First-principles data

Task: estimate the r²SCAN result for trigonal Cr3Mo2V4 [P-3m1, No. 164].
Answer: logarithmic derivative of the magnetic moment with respect to volume 6.05 and B 141 GPa

Task: estimate the r²SCAN result for rhombohedral RhCo3Hf4 [R-3m, No. 166].
Answer: logarithmic derivative of the magnetic moment with respect to volume 1.51 and B 160 GPa

Q: What does r²SCAN give for CsCl-type PdYb?
A: The logarithmic derivative of the magnetic moment with respect to volume is -0.29 and the B is 79.8 GPa.
When it is measured, the bulk modulus is 47.18 GPa (295 K, high-pressure X-ray diffraction).

Q: What does r²SCAN give for tetragonal HfCrN [P4/nmm, No. 129]?
A: The logarithmic derivative of the magnetic moment with respect to volume is 2.87 and the B is 199 GPa.